Calculated properties

Experimentally, FeO (Fm-3m) has an ordered moment of 4.03 μB (for Fe, for the composition Fe₀.₉₉O, at 8 K, by neutron diffraction, on a powder). Within PBEsol with its own U and V, wüstite (ferrous oxide) (on the r2SCAN+U structure) is found to have a spin magnetic moment of Fe of 3.36 Bohr magnetons.
platinum (Pt) was studied in r2SCAN+D4, where its net spin moment equals 0.00 μ_B/atom.
In experiments on NaCrSi2O6 (C2/c), the bulk modulus is 127.5 GPa (single crystal, single-crystal X-ray P-V data to 9.28 GPa). Within r2SCAN+D3, NaCrSi2O6 in C2/c is found to have a compression modulus of 135 GPa.
Fe₂Ge₃ in P-4c2 was studied in HSEsol, where its formation energy from the elements equals 0.12 eV per atom.
Within revPBE, Tb3Fe5O12 in Ia-3d (remark: 4f moments left out) is found to have a spin magnetic moment of Fe of 3.61 Bohr magnetons.
When Fe4N (Pm-3m) is measured, the formation enthalpy is -10.5 kJ/mol, or -0.0218 eV/atom (298 K). Within BEEF-vdW, gamma′-tetrairon mononitride is found to have a formation energy from the elements of -0.01 eV per atom.
β-iron monoboride in Pnma was studied in DFT-r2SCAN, where its cohesive energy E_coh equals 5.66 eV per atom.
2-manganese tetraphosphide was studied in revPBE, where its formation energy from the elements equals -0.34 eV per atom.
Within LAK, body-centered cubic tantalum metal is found to have a net spin moment of 0.00 μ_B/atom.
As measured, CaNb2O6 (Pbcn) has a refractive index of 2.07 (along a, alpha index). columbite calcium metaniobate was studied in PBE0 (remark: of the electrons alone, at long wavelengths), where its index of refraction (n) equals 2.01 and its double refraction equals 0.103.
MoNa₃O₄Cl in P4/nmm was studied in vdW-DF2, where its theoretical direct band gap equals 4.05 eV.
Experimentally, Mg2Sn (Fm-3m) has a shear modulus of 34.2 GPa (Voigt average from measured stiffnesses), a C11 of 82.4 GPa (300 K) and a C12 of 20.8 GPa (300 K). Within HSE06+D3, antifluorite dimagnesium stannide in Fm-3m is found to have an isotropic shear modulus of 38.9 GPa, an aggregate Young's modulus of 93.1 GPa, a Poisson coefficient ν in the isotropic approximation of 0.198, an elastic stiffness coefficient c11 of 94.9 GPa, an elastic stiffness coefficient c12 of 29.6 GPa and an elastic stiffness coefficient c13 of 29.6 GPa.
Within DFT-r2SCAN, InGdBa₂Se₅ in Cmc2₁ is found to have a formation energy from the elements of -1.92 eV per atom.
In experiments on CsCl (Pm-3m), the volume is 35.04 Å³/atom (diffraction). B2 caesium chloride was studied in PBE0, where its average volume per atom equals 36.2 Å3/atom.
C15 Pt₂La in Fd-3m was studied in PET-OMat (a learned potential that was trained on PBE), at its own relaxed structure and not DFT's, where its formation energy from the elements equals -1.08 eV per atom.
In experiments on CoTiO3 (R-3), the ordered moment is 3.08 μB (ilmenite, for Co, 1.5 K, neutron powder diffraction). Within r2SCANh, ilmenite cobalt metatitanate is found to have a spin magnetic moment of Co of 2.58 Bohr magnetons.
As measured, Ba (Im-3m) has a bulk modulus of 10.3 GPa (bcc). Within PBE0, barium metal (Ba) in Im-3m is found to have a compression modulus of 9 GPa.
Within PBE0, Ru2TiSi in Fm-3m is found to have an average volume per atom of 13.1 Å3/atom.
Measurements on Zn2PN3 (Cmc21) find a = 9.418, b = 5.44, c = 4.948 Å (powder X-ray diffraction, on the paper's own axes). Within r2SCAN+rVV10, Zn2PN3 in Cmc21 is found to have a lattice parameter a of 9.305 Å, a unit-cell edge length b of 5.435 Å and a unit cell dimension c of 4.921 Å.
Experimentally, InP (F-43m) has a longitudinal speed of sound of 5.13 km/s (zincblende, 300 K), a transverse speed of sound of 3.1 km/s and a Debye temperature of 321 K. indium(III) phosphide (InP) was studied in RPBE, where its longitudinal sound velocity equals 4.62 km s⁻¹, its transverse sound velocity v_t equals 2.62 km s⁻¹ and its T_Debye equals 286 K.
In the lab, Sn2S3 (Pnma) shows a volume of 23.34 Å³/atom (diffraction). ottemannite ditin trisulfide in Pnma was studied in optB86b-vdW, where its average volume per atom equals 23.5 Å3/atom.
When Mn5Si3O12 (Ia-3d) is measured, the volume is 10.40 Å³/atom (diffraction). blythite (Mn₅Si₃O₁₂) was studied in r2SCANh, where its average volume per atom equals 10.2 Å3/atom.
Experimentally, GeO2 (P42/mnm) has a = 4.396, c = 2.863 Å (tetragonal). Within r2SCAN+rVV10, rutile germanium oxide in P4₂/mnm is found to have a lattice parameter a of 4.397 Å and a unit cell dimension c of 2.869 Å.
Measurements on Rh3Hf (Pm-3m) find a volume of 14.96 Å³/atom (diffraction). Within DFT-PBE, Rh₃Hf in Pm-3m is found to have an average volume per atom of 15.4 Å3/atom.